{"formula": "Ni4Mn3Fe", "sg": "I4/mmm", "xc": "PBEsol+DMFT", "calculated band gap [eV]": 0.00}
{"formula": "Ca3SiO", "sg": "Pnma", "case": "+0.5% biaxial strain in the (010) plane", "xc": "N12", "remark": "doubtful", "calculated band gap [eV]": 0.00, "experimental value": "unstrained Ca3SiO (Pnma): band gap = 0.87 eV (powder, diffuse reflectance)"}
{"formula": "C12H12N2Te2", "sg": "P-1", "case": "at 1.5 GPa", "xc": "TASK", "calculated band gap [eV]": 1.93}
{"formula": "CoI3", "sg": "C2/m", "case": "+1.6% uniaxial strain along [010], other dimensions held", "xc": "HSE06", "calculated band gap [eV]": 1.61}